Simulation summary

Calculations on HfInSeS (R3m, No. 160) with DFT (PBEsol) yield a volume of 22.9 Å³/atom.

With SevenNet-l3i5 (machine-learned potential), we obtain for LaMo₂Si₂N (I4/mmm, No. 139) a formation energy of -0.61 eV/atom.

With hybrid DFT (HSE06), we obtain for Ba₃In₂As₃P (C2, No. 5) a lattice constant a of 14.33 Å, a lattice constant b of 11.10 Å, a lattice constant c of 7.221 Å, a density of 5.188 g/cm³, a mean distance to the nearest neighbour of 2.826 Å and a β of the conventional cell of 90.16 °.

Calculations on CoCu₈ (I4/mmm, No. 139) with DFT (PBEsol) yield a bulk modulus of 172 GPa.

Calculations on dolomite (CaMgC₂O₆) (ε_[0001] = +1.5%, uniaxial) with vdW-DF3-opt1 yield a volume of 10.7 Å³/atom. Experiment gives unstrained CaMgC2O6 (R-3) a volume of 10.67 Å³/atom (297 K, diffraction).

Calculations on MnTe (Cmc2₁, No. 36) with hybrid DFT (HSE06) yield a calculated band gap of 2.91 eV. Experimentally, MnTe (NiAs type, P63/mmc) has a band gap of 1.27 eV.

Calculations on ordered CuIn₀.₅Ga₀.₅Se₂ (I4̄, No. 82) (ε_[110] = -1%, uniaxial) with DFT (r2SCAN) yield a lattice constant c of 11.47 Å, a density of 5.644 g/cm³, a mean distance to the nearest neighbour of 2.437 Å, a shortest distance from Ga to its first shell of neighbours of 2.436 Å, a longest distance from Ga to its first shell of neighbours of 2.440 Å and a mean transverse strain of 0.305 %.

Calculations on AlGeP (P3m1, No. 156) with DFT (r2SCAN) yield an electron effective mass of 0.35 m_e.

Calculations on Mg₅ZnTe₆ (P3̄1m, No. 162) with HISS+SOC yield a calculated band gap of 0.52 eV.

With PBEsol+DMFT, we obtain for Ca2HfVSb4 (P2/m) a calculated band gap of 0.00 eV.

Calculations on ordered ZnS₀.₂₅Se₀.₇₅ (R3m, No. 160) with DFT (r2SCAN) (remark: without LO-TO splitting) yield a highest zone-center phonon of 315 cm-1.

With HSE12s, we obtain for ScInAlGaN4 (Cm) a highest zone-centre vibration of the computed cell of 715.4 cm⁻¹.

With DFT (PBEsol), we obtain for Ti₂CoAl₃ (R3̄m, No. 166) (at p = 4 GPa) (remark: without LO-TO splitting) a highest zone-center phonon of 568 cm-1.

Calculations on Fe₇NiN₂ (I4/mmm, No. 139) with PET-OMat-S (machine-learned potential) yield a formation energy of -0.06 eV/atom.

With DFT (r2SCAN), we obtain for HgHfCl₆ (R3̄, No. 148) (remark: without LO-TO splitting) a highest zone-center phonon of 340 cm-1.

With PET-OMat-S (machine-learned potential), we obtain for Ni₅PtCo₂ (I4/mmm, No. 139) a formation energy of -0.01 eV/atom.

Calculations on AlN (Fm-3m) (-3% biaxial strain in the (110) plane, other dimensions held) with B1WC yield a calculated band gap of 5.63 eV. As measured, AlN (phase not stated) has a band gap of 6.0 eV (gate dielectric).

Calculations on Sc₃HfZr₂Ni₆ (C2/m, No. 12) (biaxially strained by +2% in the (001) plane) with hybrid DFT (HSE06) yield a volume of 16.3 Å³/atom.

With AM05, we obtain for BaNiSi (P4/nmm, No. 129) a volume of 26.1 Å³/atom.

Calculations on ordered RbIBr₀.₅Cl₀.₅ (Cm, No. 8) (1/1 superlattice) with DFT (r2SCAN) yield a volume of 43.8 Å³/atom.

Calculations on hexagonal InGaO₃ (P6₃/mmc, No. 194) with DFT (PBEsol) yield a calculated smallest direct gap of 1.743 eV. Experiment gives InGaO3 (β-Ga2O3 type, C2/m) a band gap of 3.3 eV (approximate).

With OFR2, we obtain for Ni₂PtAg₃Bi₆ (R3̄, No. 148) ((0001) biaxial strain, ε∥ = +1%, ε⊥ = 0) a density of states within about 0.4 eV of the Fermi level of 0.415 states/eV per atom.

Calculations on Ti₃NbGa₂N₂ (P3m1, No. 156) with hybrid DFT (HSE06) yield a calculated band gap of 0.00 eV.

With DFT (PBEsol), we obtain for WPdSi₂ (P4/mmm, No. 123) (remark: without LO-TO splitting) a highest zone-center phonon of 346 cm-1.

With DFT (r2SCAN), we obtain for NbSe₂ (P6₃/mmc, No. 194) a resistivity times mean free path, ρλ (along c) of 54.21 10⁻¹⁶ Ω m².

With HSE06+D3(BJ), we obtain for WVS₃Te (P3m1, No. 156) an elastic constant C13 of 22.69 GPa, an elastic constant C33 of 91.09 GPa, an elastic constant C44 of 27.24 GPa, a largest spin moment on one atom of 1.174 μB and a Poisson's ratio (Hill average) of 0.209.

Calculations on α-WP₂ with DFT (PBEsol) (remark: without LO-TO splitting) yield a highest zone-center phonon of 490 cm-1. Experiment gives it a highest zone-centre phonon of 508 cm⁻¹ (single crystal, Raman scattering).

Calculations on PbSi5C4Ge2 (P3m1) with PET-MAD-S 1.6 (machine-learned potential) (remark: without LO-TO splitting) yield a highest zone-center phonon of 866 cm-1.

Calculations on ZrPtAg₂ (Cmcm, No. 63) with DFT (PBEsol) (remark: without LO-TO splitting) yield a highest zone-center phonon of 207 cm-1.

With DFT (PBEsol), we obtain for Ag₂HgGeTeSSe₂ (P1, No. 1) a lattice constant a of 5.930 Å, a lattice constant b of 5.940 Å, a lattice constant c of 7.212 Å, a density of 6.422 g/cm³ and a mean distance to the nearest neighbour of 2.442 Å.

Calculations on ordered Sn₀.₅Si₀.₅O₂ (I4̄, No. 82) with DFT (PBEsol) yield a volume of 17.8 Å³/atom.

With TM, we obtain for LiHfRhSi (F4̄3m, No. 216) (remark: doubtful) a hole mass (harmonic mean over directions) of 0.915 m_e.